With r2SCAN meta-GGA, we obtain for Y2WO6 [C2/c] a volume of 12.7 A^3/atom. Experimentally, Y2WO6 (P212121) has a volume of 12.98 Å³/atom (diffraction). Calculations on orthorhombic Ba3O2(SO4) [Cmc21, no. 36] with r2SCAN meta-GGA yield a volume of 19.8 A^3/atom. With r2SCAN+D4, we obtain for trigonal ScAlTe3Cl [P-3m1, no. 164] a volume of 31.4 A^3/atom. Calculations on triclinic ordered Na1.5Li0.5Mo3Se4 [P-1, no. 2] with r2SCAN meta-GGA yield a volume of 20.2 A^3/atom. Calculations on B1 HfN (no spin) with r2SCAN meta-GGA yield a volume of 11.6 A^3/atom. Experimentally, HfN (Fm-3m) has a volume of 11.53 Å³/atom (diffraction). With r2SCAN meta-GGA, we obtain for orthorhombic GaSbTe [Pnma, no. 62] a volume of 33.1 A^3/atom. Calculations on CsSnF3 [Pm-3m] with r2SCAN meta-GGA yield a volume of 21.2 A^3/atom. In experiments on CsSnF3 (P21/c), the volume is 22.72 Å³/atom (296 K, diffraction). Calculations on minium (Pb3O4) with HSE06 hybrid DFT yield a volume of 18.9 A^3/atom. Experiment gives Pb3O4 (P42/mbc) a volume of 18.20 Å³/atom (293 K, diffraction). Calculations on tetragonal Sr15Ti16SnO48 [I4mm, no. 107] with r2SCAN meta-GGA yield a volume of 12.0 A^3/atom. With r2SCAN meta-GGA, we obtain for orthorhombic MgGaON [Pca21, no. 29] a volume of 11.7 A^3/atom. Calculations on orthorhombic BaCu3O4 [Cmmm, no. 65] with r2SCAN+U+rVV10 yield a volume of 14.7 A^3/atom. When BaCu3O4 (Cmmm) is measured, the volume is 14.97 Å³/atom (diffraction). With r2SCAN+U, we obtain for monoclinic CuVO4 [C2/c, no. 15] a volume of 12.4 A^3/atom. Calculations on rhombohedral K2MgMo3O8 [R3m, no. 160] with r2SCAN meta-GGA yield a volume of 13.7 A^3/atom. Calculations on tetragonal Sn2SiS4 [I-42d, no. 122] with r2SCAN+rVV10 yield a volume of 26.9 A^3/atom. With r2SCAN meta-GGA, we obtain for tetragonal Be4Zn2As2Te3 [I-4m2, no. 119] a volume of 20.4 A^3/atom. Calculations on orthorhombic Zr2O3Te [Pcca, no. 54] with r2SCAN+rVV10 yield a volume of 15.4 A^3/atom. Calculations on trigonal Sr3Ga3Ge2NbO14 [P321, no. 150] with GGA-PBEsol yield a volume of 13.4 A^3/atom. With r2SCAN meta-GGA, we obtain for FeNiPt [Cmcm] a volume of 12.8 A^3/atom. Calculations on triclinic Cd15Be4InS20 [P1, no. 1] with r2SCANh yield a volume of 22.7 A^3/atom. With r2SCAN meta-GGA, we obtain for Ta13C12Sb2 [P-3m1] a volume of 12.7 A^3/atom. With r2SCAN meta-GGA, we obtain for thiospinel ZnCo2S4 a volume of 15.7 A^3/atom. With GGA-PBEsol, we obtain for Ti2Rh3GeSb3 [P3m1] a volume of 18.9 A^3/atom. With r2SCAN meta-GGA, we obtain for Co3ZnB2 [P6/mmm] a volume of 9.7 A^3/atom. With r2SCAN meta-GGA, we obtain for monoclinic La2Ta2O7Cl2 [C2/m, no. 12] a volume of 16.3 A^3/atom.